Computed values

Calculations on hole-type charge carriers in C₁₆H₂₄AgKN₄O₁₂ in #87 with HSE06 with spin–orbit coupling (remark: The holes are so heavy that they may hop rather than move in bands, which the calculation assumes) yield a peak thermoelectric power factor per relaxation time at 300 K of 2.6 ×10¹⁰ W/(m K² s), a peak thermoelectric power factor per relaxation time at 600 K of 2.7 ×10¹⁰ W/(m K² s) and a peak thermoelectric power factor per relaxation time at 900 K of 3.7 ×10¹⁰ W/(m K² s). With r2SCAN with HSE06 band edges, we obtain for interstitial Ba in hexagonal Al₂BaO₄ in #173 (under the most favorable growth conditions for the defect) (remark: further charges may be stable) a defect formation energy at mid-gap of -1.36 eV. With r2SCAN meta-GGA, we obtain for P₂S₆Ti in #43 a root-mean-square displacement of sulfur atoms along a at 298 K of 0.163 Å, a b-axis RMS displacement of S at 298 K of 0.152 Å and an rms thermal displacement of S atoms parallel to c at 298 K of 0.143 Å. With r2SCAN with spin–orbit coupling, we obtain for AsMnZr in #62 a m_orb(Mn) for M ∥ b of 0.025 μB and a Mn orbital moment for magnetization along the a axis of 0.025 μB. With r2SCAN meta-GGA, we obtain for LaCeHgO2 in I4mm a principal component of the electric field gradient at the lanthanum site of 3.10 ×10²¹ V/m², an abs(CQ) for La of 15.5 MHz, a maximum lanthanum nuclear quadrupole resonance (NQR) frequency of 3.31 MHz, a principal component of the electric field gradient at the mercury site of 40.7 ×10²¹ V/m² and a η of the EFG at Hg of 0.00. Measurements on EuGa4 (I4/mmm) find a Curie-Weiss temperature of 0.5 K (give or take 0.1, along c, by magnetic susceptibility, on a single crystal). With r2SCAN+U, we obtain for EuGa₄ in #139 a Weiss constant θ of -13 K. Calculations on PtRuY₄ in #15 with r2SCAN meta-GGA yield a principal component of the electric field gradient at the platinum site of 13.8 ×10²¹ V/m² and a η of the EFG at Pt of 0.39. With r2SCAN meta-GGA, we obtain for Al₂Ca₅Sn in #140 a DOS at EF with SOC of 0.34 per eV per atom. With r2SCAN with spin–orbit coupling, we obtain for Co₃FeTi₄ in #123 a titanium orbital moment m_orb for S ∥ c of -0.014 μB, an iron orbital moment m_orb for S ∥ c of 0.021 μB, a Ti orbital moment for magnetization along the a axis of -0.014 μB and a Fe orbital moment for magnetization along the a axis of 0.022 μB. With r2SCAN meta-GGA, we obtain for the 193Ir Mössbauer spectrum of Zr8Co2IrCu in C222 a ΔEQ(Ir) of -3.70 mm/s, a principal component of the electric field gradient at the iridium site of -23.1 ×10²¹ V/m² and a η of the EFG at Ir of 0.50. Calculations on iridium-193 Mössbauer spectra of IrRh₄Ti in #65 with r2SCAN meta-GGA yield a ΔEQ(Ir) of -1.71 mm/s, a principal component of the electric field gradient at the iridium site of -10.8 ×10²¹ V/m² and a η of the EFG at Ir of 0.43. Calculations on tetragonal YSi₂(001) deposited on pyrochlore La₂Sn₂O₇(100) with r2SCAN+rVV10 with HSE06 band edges (remark: this method failed a lab check: a barrier's change between two metals on one substrate) yield an electron barrier height of 0.72 eV and a hole barrier height of 3.72 eV. With r2SCAN+rVV10 with HSE06 band edges, we obtain for cubic PbS(100)/cubic GaAs(110) (remark: this method missed its lab check) a ΔEv (PbS relative to GaAs) of 0.03 eV and a ΔEc (PbS relative to GaAs) of -0.97 eV. With r2SCAN with spin–orbit coupling, we obtain for n-type conduction in Ba₂S₅ScY in #36 a thermopower at 300 K for a doping level of 1e+21 cm⁻³ of -29 μV/K. Calculations on GaTe₄V₂ in #12 with r2SCAN meta-GGA yield a slowest spin-wave velocity vsw of 5.4 km s⁻¹. With r2SCAN with spin–orbit coupling, we obtain for Al₃Co₅ in #65 a magnetocrystalline anisotropy (MCA) of 0.017 meV per magnetic atom and a magnetocrystalline anisotropy field μ₀H_A of 0.49 T.